First-principles data

[HSE06] ordered In0.5Ga0.375Al0.125P (P-4m2, no. 115): computed smallest direct gap = 1.948 eV
[SevenNet-l3i5 (machine-learned potential)] Co2NiPt (P4/mmm, no. 123): volume = 12.2 Å³ per atom
[vdW-DF] AlFeMn (P4/nmm, no. 129): net moment = 0.60 μB per atom
[GGA-PBEsol] CN4Ta2Ti3 (P3m1, no. 156): density of states within about 0.2 eV of the Fermi level = 0.591 states/eV per atom, spin polarisation near the Fermi level = 24.62 %, shear modulus (Hill average) = 126.2 GPa, Young's modulus (Hill average) = 331.0 GPa, elastic constant C11 = 553.0 GPa, elastic constant C12 = 170.1 GPa
[SevenNet-l3i5 (machine-learned potential)] Ag3La2Pt4Zn (C222, no. 21), -1% biaxial strain in the (100) plane: volume = 20.6 Å³ per atom
[r²SCAN] Te (P3121, no. 152), at 2 GPa: volume = 32.8 Å³ per atom [experimental value: Te (P3121) at ambient pressure: volume 33.94 Å³/atom (diffraction)]
[revTPSS] AlAu4Zn2 (I4/mmm, no. 139) (remark: doubtful: it includes the strain energy of another functional's geometry): energy of formation = -0.19 eV per atom
[LDA] AlNbO4 (F-43m, no. 216): energy of formation = -3.05 eV per atom
[r²SCAN] GaLaNi4 (Cmmm, no. 65): energy of formation = -0.41 eV per atom
[LDA] MgNbPt2 (P4/mmm, no. 123) (remark: doubtful): mean Fermi velocity = 6.075 10⁵ m/s
[MACE-MPA-0 (machine-learned potential)] Fe4HfSi3 (P4/mmm, no. 123), -3% biaxial strain in the (001) plane: lowest optical phonon at the zone centre (negative if imaginary) = 148.8 cm⁻¹
[HSE06] Ir3W (Pm-3m, no. 221): energy of formation = -0.34 eV per atom
[DD-RSH-CAM] As2CaMg2O8 (P-3, no. 147): computed band gap = 8.43 eV
[PET-OMat-S (machine-learned potential)] Au2Se3Si (Cc, no. 9): bulk modulus = 15 GPa
[r²SCAN] Au2In3 (P-3m1), on the lattice of Ir2In3: density of states within about 0.2 eV of the Fermi level = 0.324 states/eV per atom, Drude plasma energy (mean over directions) = 7.105 eV, Drude plasma energy (in the basal plane) = 7.147 eV, Drude plasma energy (along c) = 7.020 eV, resistivity times mean free path, ρλ (mean over directions) = 11.08 10⁻¹⁶ Ω m², resistivity times mean free path, ρλ (in the basal plane) = 11.46 10⁻¹⁶ Ω m²
[BEEF-vdW] YSc2InN (P4/mmm): energy of formation = -1.03 eV per atom
[PET-OMat-S (machine-learned potential)] ordered Cd0.5Zn0.5S (R3m, no. 160): volume = 23.1 Å³ per atom
[GGA-PBEsol] InWN3 (P21/m) (remark: doubtful): mean electron mass = 0.93 electron masses
[HSE06] monoclinic HfO2 (P21/c, no. 14): volume = 11.4 Å³ per atom [experimental value: volume 11.53 Å³/atom (diffraction)]
[GGA-PBEsol] CaCrF6 (R-3m, no. 166), on the lattice of SrCrF6: density of states within about 0.2 eV of the Fermi level = 0.841 states/eV per atom, spin polarisation near the Fermi level = 100 %, largest spin moment on one atom = 1.710 μB
[GGA-PBEsol] ferroelectric LiNbO3 (R3c), +2.4% uniaxial strain along [0001], other dimensions held: energy relative to the unstrained cell = 4.277 meV/atom, uniaxial stress, positive in tension = 5.340 GPa
[HSE06] FeInIrTi (F-43m, no. 216): volume = 14.7 Å³ per atom
[HSE06] Ni2PdZn3 (P4/mmm, no. 123): density of states within about 0.4 eV of the Fermi level = 0.251 states/eV per atom
[r²SCAN] CuHf2NZr (P4/mmm, no. 123), on the lattice of Hf2ZrAgN: density of states within about 0.2 eV of the Fermi level = 0.430 states/eV per atom, Drude plasma energy (mean over directions) = 4.020 eV, Drude plasma energy (in the basal plane) = 3.931 eV, Drude plasma energy (along c) = 4.192 eV, resistivity times mean free path, ρλ (mean over directions) = 15.62 10⁻¹⁶ Ω m², resistivity times mean free path, ρλ (in the basal plane) = 16.09 10⁻¹⁶ Ω m²